Calculated properties

In₃AlN₄ in R-3m by DFT-PBEsol (remark: doubtful) => directionally averaged hole effective mass (harmonic mean) 0.623 m_e
KNa₂CuO₂ in I4mm by DFT-r2SCAN (remark: doubtful) => directionally averaged hole effective mass (harmonic mean) 2.977 m_e
MgCd₂Te₃ in P3m1 by DFT (LDA) => directionally averaged hole effective mass (harmonic mean) 0.204 m_e
Li₃Sb in Fm-3m by PBEsol+D3 => directionally averaged hole effective mass (harmonic mean) 0.267 m_e
cristobalite-type BAsO₄, pressure: 6 GPa by DFT-r2SCAN (remark: doubtful) => directionally averaged hole effective mass (harmonic mean) 2.505 m_e
half-Heusler TiNiGe in F-43m by DFT-PBEsol => directionally averaged hole effective mass (harmonic mean) 0.878 m_e, arithmetic mean of the Voigt and Reuss shear moduli 90.42 GPa, VRH Young's modulus 228.3 GPa, elastic constant C11 263.9 GPa, elastic constant C12 108.3 GPa
zinc-blende SiC, pressure: 3 GPa by DFT-PBE => directionally averaged hole effective mass (harmonic mean) 0.496 m_e [measured: SiC (3C, F-43m) at ambient pressure: hole mass 0.45 m_e]
ZrTiNi₂Sn₂ in P-4m2 by DFT-PBEsol => directionally averaged hole effective mass (harmonic mean) 0.769 m_e, arithmetic mean of the Voigt and Reuss shear moduli 75.76 GPa, VRH Young's modulus 191.5 GPa, maximum zone-centre phonon frequency ω_max of the modelled cell 258.2 cm⁻¹, alloy formation enthalpy from the F-43m parent compounds TiNiSn and ZrNiSn 17.67 meV per atom, Poisson's ratio (Voigt–Reuss–Hill average) 0.264
ScInN₂ in R3m, pressure: 2.5 GPa by vdW-DF-cx => directionally averaged hole effective mass (harmonic mean) 0.912 m_e
GaAl₂N₃ in I4/mmm, +2% [100] uniaxial strain by rev-vdW-DF2 (remark: doubtful) => directionally averaged hole effective mass (harmonic mean) 0.717 m_e
HfSiC₂ in P3m1, -2.4% [1-100] uniaxial strain by DFT-PBE => directionally averaged hole effective mass (harmonic mean) 0.637 m_e, elastic strain energy 5.179 meV per atom, axial stress under uniaxial loading (tensile positive) -5.139 GPa
wurtzite ZnS by PBE+D3 => directionally averaged hole effective mass (harmonic mean) 0.436 m_e [measured: hole mass 1.4 m_e (along c, top)]
rock-salt CaSe in Fm-3m, pressure: 1.5 GPa by WC+SOC => directionally averaged hole effective mass (harmonic mean) 0.359 m_e
berndtite (SnS₂) in P-3m1, +1% (0001) biaxial strain by r2SCAN+D3(BJ) (remark: doubtful) => directionally averaged hole effective mass (harmonic mean) 0.580 m_e
beta-NaN₃ by DFT-r2SCAN => directionally averaged hole effective mass (harmonic mean) 2.119 m_e
ScInSi₂O₇ in C2 by DFT (LDA) => directionally averaged hole effective mass (harmonic mean) 2.163 m_e
Mg₂TeSe in Cm by GLLB-SC => directionally averaged hole effective mass (harmonic mean) 0.683 m_e
zircon-type HfSiO₄, pressure: 6 GPa by GLLB-SC (remark: doubtful) => directionally averaged hole effective mass (harmonic mean) 2.492 m_e
GeC in R-3m, +2.4% uniaxial strain along [0001] by DFT-PBEsol (remark: doubtful: the gap is so narrow that the bands may be inverted) => directionally averaged hole effective mass (harmonic mean) 0.303 m_e
rock-salt CaTe in Fm-3m, pressure: 0.5 GPa by rev-vdW-DF2 => directionally averaged hole effective mass (harmonic mean) 0.314 m_e
Cd₂SSe in P-4m2, -0.8% (001) biaxial strain by WC => directionally averaged hole effective mass (harmonic mean) 0.175 m_e
cubic perovskite RbZnF3 in Pm-3m, on the lattice of KZnF3 by DFT-PBE (remark: doubtful) => directionally averaged hole effective mass (harmonic mean) 1.145 m_e
B3 ZnO, +1.2% [110] uniaxial strain by DFT (LDA) => directionally averaged hole effective mass (harmonic mean) 0.339 m_e, elastic strain energy 0.578 meV per atom, axial stress under uniaxial loading (tensile positive) 1.338 GPa [measured: unstrained ZnO (wurtzite, P63mc): hole mass 0.59 m_e (single value)]
rock-salt MgS in Fm-3m by revPBE => directionally averaged hole effective mass (harmonic mean) 0.506 m_e